Q: What does r2SCAN+D3(BJ) give for AuGaSeTe (R3m) (remark: doubtful: it includes the strain energy of another functional's geometry)?
A: The formation enthalpy is -0.04 eV atom⁻¹.

Task: estimate the MS-B86bl result for Pt2Ge3Si (Aem2) (remark: doubtful: it includes the strain energy of another functional's geometry).
Answer: formation enthalpy -0.36 eV atom⁻¹

Task: estimate the PBEsol result for Ir$_2$AgZn$_5$ (I4/mmm).
Answer: formation enthalpy -0.13 eV atom⁻¹

Task: estimate the r2SCAN result for Ru$_2$NiPtSi$_2$ (P4/mmm).
Answer: formation enthalpy -0.33 eV atom⁻¹

Q: What does LDA give for Zn$_2$Ga$_2$N$_2$SO (Pm) (remark: doubtful: it includes the strain energy of another functional's geometry)?
A: The formation enthalpy is -0.82 eV atom⁻¹.

Task: estimate the HSE06 result for Mg4IrCu3 (P4/mmm).
Answer: formation enthalpy -0.19 eV atom⁻¹

Q: What does PET-OMat-S (machine-learned potential) give for PbGeS3 (P-31m) (remark: doubtful: it includes the strain energy of another functional's geometry)?
A: The formation enthalpy is -0.25 eV atom⁻¹.

Q: What does r2SCAN-L give for LaPb2 (Cmmm) (remark: doubtful: it includes the strain energy of another functional's geometry)?
A: The formation enthalpy is -0.57 eV atom⁻¹.
Experiment gives LaPb2 (phase not stated) a formation enthalpy of -180.8 kJ/mol, or -0.6246 eV/atom (direct isoperibol calorimetry).

Q: What does r2SCAN give for Zr$_3$TaAl$_2$C$_2$ (P$\bar{3}$m1)?
A: The formation enthalpy is -0.71 eV atom⁻¹.

Q: What does WC give for Cd$_3$Hg$_2$S$_4$Te (Imm2) (remark: doubtful: it includes the strain energy of another functional's geometry)?
A: The formation enthalpy is -0.49 eV atom⁻¹.

Q: What does r2SCAN give for HgCd$_4$S$_3$Se$_2$ (Imm2)?
A: The formation enthalpy is -0.65 eV atom⁻¹.

Q: What does r2SCAN give for FeAl (R$\bar{3}$m) (remark: not the ground state)?
A: The formation enthalpy is -0.14 eV atom⁻¹.
Experiment gives FeAl (Pm-3m) a formation enthalpy of -50 kJ/mol (thermochemical measurement).

Task: estimate the PBEsol result for RbKPb$_2$As$_2$ (P3m1).
Answer: formation enthalpy -0.31 eV atom⁻¹

Q: What does r2SCAN give for HfZrN$_2$O (I4mm)?
A: The formation enthalpy is -2.47 eV atom⁻¹.

Q: What does PBEsol give for Au$_4$Sn$_3$Sb (I4/mmm)?
A: The formation enthalpy is -0.13 eV atom⁻¹.

Task: estimate the OFR2 result for TiVCr (Imma) (remark: doubtful: it includes the strain energy of another functional's geometry).
Answer: formation enthalpy 0.22 eV atom⁻¹

Task: estimate the vdW-DF-C09 result for MgHg4STe4 (I-4m2).
Answer: formation enthalpy -0.27 eV atom⁻¹

Task: estimate the MACE-MPA-0 (machine-learned potential) result for VPt$_2$ (I4$_1$/amd).
Answer: formation enthalpy -0.48 eV atom⁻¹
In the lab, VPt2 (Immm) shows a formation enthalpy of -111.6 kJ/mol (direct synthesis calorimetry at 1473 K).

Q: What does HSE06 give for Cr$_6$GaP (Pm$\bar{3}$)?
A: The formation enthalpy is 0.59 eV atom⁻¹.

Q: What does PET-OMat-S (machine-learned potential) give for SrMnCdP (P4/nmm)?
A: The formation enthalpy is -0.56 eV atom⁻¹.

Q: What does PBEsol give for Fe$_9$Al$_3$O$_2$ (P$\bar{3}$m1)?
A: The formation enthalpy is -0.31 eV atom⁻¹.

Q: What does PET-OMat-S (machine-learned potential) give for TaWMo$_2$Co$_{12}$ (P$\bar{6}$m2)?
A: The formation enthalpy is -0.12 eV atom⁻¹.

Q: What does r2SCAN give for FeAlGe (I4mm)?
A: The formation enthalpy is -0.04 eV atom⁻¹.

Task: estimate the r2SCAN result for MgSc$_3$Cu$_2$ (P4/mmm).
Answer: formation enthalpy -0.21 eV atom⁻¹

Task: estimate the PBEsol result for ScInPbCl$_6$ (P312).
Answer: formation enthalpy -1.53 eV atom⁻¹

Q: What does PET-OMAD-S (machine-learned potential) give for LiIn2S3I (Cm)?
A: The formation enthalpy is -0.78 eV atom⁻¹.

Q: What does TPSS give for YNi$_2$O$_6$ (P$\bar{3}$1m) (remark: doubtful: it includes the strain energy of another functional's geometry)?
A: The formation enthalpy is -1.39 eV atom⁻¹.

Task: estimate the RPA@r2SCAN result for CrNb$_9$ (P4/mmm).
Answer: formation enthalpy 0.04 eV atom⁻¹

Q: What does LAK give for Mo$_3$Pt$_2$NiSi$_3$ (P3m1) (remark: doubtful: it includes the strain energy of another functional's geometry)?
A: The formation enthalpy is 0.08 eV atom⁻¹.

Task: estimate the r2SCAN result for Tl$_2$PbGe$_2$Te$_4$ (C2/m).
Answer: formation enthalpy -0.23 eV atom⁻¹

Q: What does PET-OMat-S (machine-learned potential) give for CaSc$_2$In$_4$ (I4/mmm)?
A: The formation enthalpy is -0.43 eV atom⁻¹.

Task: estimate the PBEsol result for Sr3Ga2Se6 (I4/mmm).
Answer: formation enthalpy -1.23 eV atom⁻¹